| compound | symmetry | method | calculated Eg [eV] | measured |
|---|---|---|---|---|
| KPt₃(CN)₇ | C2, no. 5 | HSE | 4.37 | - |
| lithium orthotitanate | Cmcm, no. 63 | HSE | 6.46 | - |
| KAgCa₂Cl₆ | R3, no. 146 | HSE | 5.22 | - |
| CsPbF3 | R3c | HSE | 4.75 | - |
| SbAs₃Te₆ | P3m1, no. 156 | HSE | 0.46 | - |
| AcTaO₄ | C2/c, no. 15 | r²SCAN | 5.19 | - |
| orthorhombic bismuth titanate | Aea2, no. 41 | G0W0 with spin-orbit coupling | 3.87 | band gap 3.33 eV (orthorhombic layered perovskite (Aurivillius), powder, UV-vis diffuse reflectance spectroscopy) |
| Hf₂GeN₂I₄ | Amm2, no. 38 | HSE | 1.71 | - |
| Cd2As3I | C2/c | HSE | 1.44 | - |
| MgPd4In2Si | P4/mmm | r²SCAN | 0.00 | - |
| CsRbSnO₂ | P2₁/m, no. 11 | HSE | 2.55 | - |
| ilmenite-type cadmium metastannate | - | HSE | 2.84 | band gap 3.07 eV (ilmenite) |
| AgGaBr₄ | P-42c, no. 112 | HSE06+D3 | 3.92 | - |
| cubic antiperovskite Ba₃SnO | - | HSE | 0.00 | - |
| Tl₂Sb₂TeSe₃ | Cm, no. 8 | HSE | 0.34 | - |
| Pd₂Te₂I | Cmmm, no. 65 | r2SCAN+rVV10 | 0.00 | - |